Computed values

Formula	Space group	Case	Functional	Remark	Result	expt.
tetragonal Si3Ge2Sn	I-4m2, tetragonal	[001] axis strained by +2.4%, remaining dimensions unchanged	PBEsol	-	computed smallest direct gap 0.193 eV	-
tetragonal Sr2PdH4	I4/mmm, tetragonal	-	r2SCAN	without LO-TO splitting	highest zone-center phonon frequency 1807 cm-1	-
tetragonal Cu8Ag	I4/mmm, tetragonal	-	PBEsol	without LO-TO splitting	highest zone-center phonon frequency 235 cm-1	-
rhombohedral HfSn2Se6	R-3, rhombohedral	+3.6% [11-20] uniaxial strain	HSE06+D3(BJ)	-	volume 25.1 Å³/atom	-
Cd2AsP3	C2	-	TASK	-	hole mass (harmonic mean over directions) 0.597 m_e	-
tetragonal Ir5Pt3	P4/mmm, tetragonal	-	r²SCAN+rVV10	-	volume 14.5 Å³/atom	-
triclinic Se5S3	P1, triclinic	8 GPa	HSE06+D3	-	lowest optical phonon at the zone centre (negative if imaginary) 43.53 cm⁻¹	-
cubic TaNbV4	F-43m, cubic	-	HSE06	-	lowest optical phonon at the zone centre (negative if imaginary) 135.9 cm⁻¹	-
orthorhombic MnFe	Pmmn, orthorhombic	-	LDA	-	volume 9.8 Å³/atom	-
CsRb3Tl2Ag2Te4	Pm	on the lattice of CsRb3Tl2In2Te4	PBE0-1/3	-	computed band gap 2.91 eV	-
orthorhombic ZrTa2C	Cmmm, orthorhombic	-	PET-OMat-S (machine-learned potential)	without LO-TO splitting	highest zone-center phonon frequency 699 cm-1	-
anatase titanium dioxide	-	-	r²SCAN+D3(BJ)-ATM	-	volume 11.3 Å³/atom	volume = 11.35 Å³/atom (298 K, diffraction)
tetragonal Mo2NbRu2Cu	P4mm, tetragonal	-	HSE06	-	formation energy 0.13 eV/atom	-
LaPtGa2Al	Imm2	-	LDA	-	formation energy -0.87 eV/atom	-
cubic Pd3Zn	Pm-3m, cubic	under biaxial strain of +0.75% in the (001) plane	r²SCAN+rVV10	-	density of states within about 0.2 eV of the Fermi level 0.995 states/eV per atom; mean Fermi velocity 3.692 10⁵ m/s	-
Hf3NbAl2	P-3m1	-	HSE06	-	computed band gap 0.00 eV	-
trigonal Lu2AuCuGe2	P3m1, trigonal	-	PET-OMAD-S (machine-learned potential)	-	bulk modulus 100 GPa	-
trigonal RbAgZrF6	P312, trigonal	-	PBEsol	-	mean electron effective mass 0.73 m_e	-
triclinic PbMgCd2TeSSe2	P1, triclinic	-	r²SCAN+rVV10	-	computed band gap 1.69 eV	-
hexagonal Li2Ba2SbBi	P-6m2, hexagonal	-	HSE06	-	computed band gap 1.19 eV	-
V4AuSiC2	P-6m2	-	HISS	-	computed band gap 0.00 eV	-
rhombohedral Cu5Sn	R32, rhombohedral	-	MACE-MPA-0 (machine-learned potential)	-	formation energy 0.02 eV/atom	-
monoclinic LaY3GePTe2	Pm, monoclinic	-	PET-OMat-S (machine-learned potential)	-	volume 28.0 Å³/atom	-
γ-InSe	R3m	-	PET-OMat-S+D3(BJ) (machine-learned potential)	-	lowest optical phonon at the zone centre (negative if imaginary) 39.26 cm⁻¹	-
rhombohedral LiHgSeI	R3m, rhombohedral	-	PET-OMat-S (machine-learned potential)	-	shear modulus (Hill average) 8.76 GPa; Young's modulus (Hill average) 23.48 GPa; elastic constant C11 47.63 GPa; elastic constant C12 24.01 GPa; elastic constant C13 13.05 GPa; elastic constant C33 32.95 GPa	-
tetragonal Ba2Sr2Mg4SiGe3	I4mm, tetragonal	-	r2SCAN	-	formation energy -0.59 eV/atom	-
ferroelectric LiNbO3	R3c	-	r2SCAN	-	volume 10.6 Å³/atom	volume = 10.62 Å³/atom (293 K, diffraction)
tetragonal In4CN2O	I-42m, tetragonal	-	SCAN	-	formation energy -0.19 eV/atom	-
tetragonal GaAl3P2Sb2	P-4m2, tetragonal	-1% [001] uniaxial strain	rev-vdW-DF2	-	computed band gap 0.79 eV	-
LiC2O2	C2/m	-	HSE06	-	volume 11.3 Å³/atom	-
YZrBi	I4/mmm	on the lattice of ScZrBi	r2SCAN	without LO-TO splitting	highest zone-center phonon frequency 219 cm-1	-
Cu2CdGeSe2S2	P1	-	r2SCAN	-	highest zone-centre vibration of the computed cell 338.9 cm⁻¹; energy of mixing from Cu2CdGeSe4 and Cu2CdGeS4 in the I-4 structure 3.232 meV/atom	-